r2SCAN+rVV10 run on TlPb2Te4 (P-3m1), no spin finished: volume = 34.0 Å³ per atom
r2SCAN+rVV10 run on orthorhombic RaCa2Bi2 (Pnma) finished: volume = 41.8 Å³ per atom
r2SCAN run on ZnSi2N2Br4 (P21) finished: volume = 22.8 Å³ per atom
r2SCAN+rVV10 run on monoclinic EuYO2(OH)2 (P2_1/m) finished: volume = 11.3 Å³ per atom
r2SCAN run on orthorhombic Ni3CuH2 (Cmmm) finished: volume = 7.9 Å³ per atom
r2SCAN run on hexagonal YRe2 (P6_3/mmc) finished: volume = 18.6 Å³ per atom
r2SCAN+U run on LiTi2O4 spinel finished: volume = 10.7 Å³ per atom [lab value: volume = 10.55 Å³/atom (diffraction)]
r2SCAN run on tetragonal BaTcSbF (P4/nmm) finished: volume = 23.1 Å³ per atom